First-principles data

Task: estimate the r2SCAN result for Rb₆GeF₁₂ (R3̄).
Answer: mean atomic volume 21.2 Å3/atom

Task: estimate the r²SCAN+U result for CrSc₃Na₄O₈ (R3̄m).
Answer: mean atomic volume 11.3 Å3/atom

Task: estimate the r2SCAN result for YZr₅Si₅O₂₄P (C222).
Answer: mean atomic volume 11.1 Å3/atom

Q: What does r²SCAN+rVV10 give for C₂₅H₃₂F₆NO₂PRu (P1)?
A: The mean atomic volume is 8.8 Å3/atom.

Task: estimate the r2SCAN result for Ru₃Zr₃SiP₂ (P6̄2m).
Answer: mean atomic volume 15.4 Å3/atom

Task: estimate the r²SCAN+U result for CuDy₂SrO₅ (Pnma).
Answer: mean atomic volume 13.2 Å3/atom
Experiment gives it a volume of 13.41 Å³/atom (diffraction).

Q: What does r2SCAN give for Ag₅OF₅ (C2/m)?
A: The mean atomic volume is 15.0 Å3/atom.

Task: estimate the r²SCAN+rVV10 result for NaHgPbAs (F-43m).
Answer: mean atomic volume 24.9 Å3/atom

Q: What does r2SCAN give for RuFeV₃ (C2/m)?
A: The mean atomic volume is 12.9 Å3/atom.

Task: estimate the r²SCAN+rVV10 result for InBiNa₂Cl₆ (R3).
Answer: mean atomic volume 28.1 Å3/atom

Task: estimate the r2SCAN result for U₂CeLi₃Se₆ (C2/m).
Answer: mean atomic volume 24.9 Å3/atom

Task: estimate the r2SCAN result for VCr₃Na₃Se₈ (R3̄m).
Answer: mean atomic volume 21.8 Å3/atom

Task: estimate the r2SCAN result for AgPt₄La₂Si₃ (P4̄m2).
Answer: mean atomic volume 19.0 Å3/atom

Q: What does r2SCAN give for Pd₂MgTe (P4/mmm)?
A: The mean atomic volume is 17.6 Å3/atom.

Task: estimate the r²SCAN+rVV10 result for Cu₂Br₃ (Cc).
Answer: mean atomic volume 24.2 Å3/atom

Q: What does r2SCAN give for AlGaBa (Cm)?
A: The mean atomic volume is 28.0 Å3/atom.

Q: What does r2SCAN give for Cs4PtTe (P4/mmm)?
A: The mean atomic volume is 52.1 Å3/atom.

Task: estimate the r2SCAN result for Rh₁₄FeCr (P4/mmm).
Answer: mean atomic volume 13.6 Å3/atom

Task: estimate the r2SCAN result for Al₃NaRb₂F₁₂ (R3̄m).
Answer: mean atomic volume 13.9 Å3/atom
When Al3NaRb2F12 (P21/m) is measured, the volume is 13.57 Å³/atom (diffraction).

Q: What does r2SCAN give for CoSc₂As (P2₁/m)?
A: The mean atomic volume is 17.5 Å3/atom.

Task: estimate the r2SCAN result for filled skutterudite Fe₄CaSb₁₂.
Answer: mean atomic volume 22.9 Å3/atom

Q: What does r²SCAN+rVV10 give for Nb3SeI6Br (P3m1)?
A: The mean atomic volume is 30.6 Å3/atom.

Q: What does r²SCAN+U give for Na₃CuCO₇P (P2₁/m)?
A: The mean atomic volume is 11.4 Å3/atom.
As measured, Na3CuCO7P (P21/m) has a volume of 11.52 Å³/atom (300 K, diffraction).

Task: estimate the r2SCAN result for Sn₃Ru₄Zr (I4/mmm).
Answer: mean atomic volume 16.5 Å3/atom